Computed values

With r2SCAN, we obtain for InAlPAs (space group R3m, no. 160) an a-axis lattice constant of 4.096 angstrom, a unit-cell parameter c of 40.13 angstrom, a crystal density of 4.233 g/cm^3 and a ⟨dNN⟩ of 2.465 angstrom. Calculations on γ′-TiCo3 with WC yield a net magnetization of 0.7 μB/atom. With r2SCAN, we obtain for Ta3Nb2W (space group Cmmm, no. 65) an electronic density of states near the Fermi level (within about 0.4 eV) of 1.141 states/eV per atom, a highest phonon frequency at q = 0 for the cell used in the calculation of 207.5 cm-1 and a ΔE_mix vs. Cmmm Nb5W and Cmmm Ta5W of -3.865 meV/atom. With r2SCAN-L, we obtain for Y3Ru2Au (space group P4/mmm, no. 123) (uniaxial strain ∥ [100]: +1.5%) an electronic density of states near the Fermi level (within about 0.2 eV) of 0.548 states/eV per atom, a strain energy of 1.913 meV/atom and a uniaxial tensile stress (negative in compression) of 1.810 GPa. With PBEsol, we obtain for wurtzite MgSe (space group P63mc, no. 186) (-4.5% (10-10) biaxial strain) a softest optical mode frequency at q = 0 (negative if unstable) of 49.38 cm-1. With PET-OMat-S (machine-learned potential), we obtain for Mn3HgTe4 (space group P1, no. 1) an E_form of -0.1 eV atom⁻¹. Experimentally, WS2 (P63/mmc) has a highest zone-centre phonon of 438.3 cm⁻¹ (powder, 300 K, infrared reflectance). Calculations on WS2 (space group P63mc, no. 186) with rVV10 (remark: without LO-TO splitting) yield a highest optical phonon frequency at Γ of 365 cm-1. Calculations on ordered BeS0.5Se0.5 (space group P-4m2, no. 115) (uniaxial strain ∥ [110]: -1.6%) with r2SCAN yield an average transverse strain of 0.469 %.